DFT results

Crystal, Space group, Case, Method, Remark, Result, expt.
trigonal PtS3SnTe, #156, -, PET-OMAD-S (machine-learned potential), doubtful: it includes the strain energy of another functional's geometry, E_f -0.29 eV atom⁻¹, -
triclinic GaInSe3TeZn, #1, uniaxially strained by -2.4% along [100], GGA-PBEsol, -, "hole eff. mass (directional harmonic avg.) 0.217 m_0; strain energy 1.579 meV/atom; σ (uniaxial, tension positive) -0.743 GPa", -
monoclinic BiGe2Sc3Te8, #6, uniaxially strained by +1.5% along [010], r2SCAN+rVV10, -, average transverse strain -0.459 %, -
Cs4Ca4AsPSb2, Aem2, -, B3LYP, doubtful: it includes the strain energy of another functional's geometry, configurational energy (I4mm ordering taken as zero) -8.292 meV/atom, -
cubic Mo6PdRh, #200, -, GGA-PBEsol, without LO-TO splitting, ω_max(Γ) 269 cm-1, -
monoclinic Nb3S7TeW, #6, -, rev-vdW-DF2, -, DOS within ~0.4 eV of EF 0.635 states/eV per atom, -
Cd4LaZn, Pmma, -, GGA-PBEsol, -, E_f -0.24 eV atom⁻¹, -
monoclinic C3Cl3N3, #15, under 2 GPa, HSE06+D3, -, calculated Eg (direct) 5.253 eV; hole eff. mass (directional harmonic avg.) 1.751 m_0, -
cubic PdPt7, #225, -, WC, doubtful: it includes the strain energy of another functional's geometry, E_f -0.01 eV atom⁻¹, -
TaNbNi, P4/nmm, -, LDA, doubtful: it includes the strain energy of another functional's geometry, E_f -0.14 eV atom⁻¹, -
cubic ordered Zr0.75Ti0.25O2, #215, under 7.5 GPa, PET-OMAD-S (machine-learned potential), -, volume 10.4 Å³/atom, -
tetragonal La2N2Se2Ti, #139, -, WC, -, calculated VBM–CBM gap 0.20 eV, -
monoclinic Fe2Ir5RhZr8, #8, -, HSE, -, calculated VBM–CBM gap 0.00 eV, -
zinc-blende SiGe, F-43m, -1% uniaxial strain along [001], r²SCAN, -, calculated Eg (direct) 2.122 eV, -
orthorhombic Co3Lu2NiSi4, #21, -, r²SCAN, -, DOS within ~0.2 eV of EF 0.561 states/eV per atom, -
triclinic C9H11ClN2O, #2, under 1 GPa, HSE06+D3, -, unit cell dimension a 6.878 Å; b-axis length 8.724 Å; lattice parameter c 8.694 Å; mass density 1.473 g cm⁻³; mean nearest-neighbour distance 1.126 Å; d_min(O–first shell) 0.978 Å, "C9H11ClN2O (P-1): a = 7.275, b = 8.882, c = 9.323 Å (single crystal, 293 K, single-crystal X-ray diffraction, on the paper's own axes)"
rhombohedral As7B6Sc, #146, same cell size and shape as AlB6As7, r²SCAN, -, mean nearest-neighbour distance 2.089 Å; mean bond length between the Sc site and its 4 nearest neighbours 2.509 Å, -
monoclinic La4O8Si, #12, -, r²SCAN, -, average electron effective mass 0.63 m_0, -
cubic Rb3TaTe4, #217, "(001) biaxial strain, ε = +3.6%", HSE, -, calculated VBM–CBM gap 2.10 eV, -
rhombohedral AlCr2O6Sb, #146, -, HSEsol, doubtful, hole eff. mass (directional harmonic avg.) 1.857 m_0, -
thortveitite-type In2Ge2O7, C2/m, +4.5% shear strain between [001] and [010], r2SCAN+D3(BJ), doubtful, hole eff. mass (directional harmonic avg.) 1.361 m_0, -
orthorhombic CoNi3Ru4, #44, under 5 GPa, r²SCAN, -, DOS within ~0.2 eV of EF 1.016 states/eV per atom; spin polarization ratio near the Fermi energy 7.25 %; largest on-site spin moment 1.728 Bohr magnetons, -
trigonal Mo2Se2Te4V, #156, "(0001) biaxial strain, ε = +1%", vdW-DF2, -, largest on-site spin moment 1.209 Bohr magnetons; strain energy 1.914 meV/atom; mean biaxial stress (tension positive) 1.020 GPa, -
BeCu2F4, I-42m, -, r²SCAN, -, median ħω of optical transitions 7.704 eV, -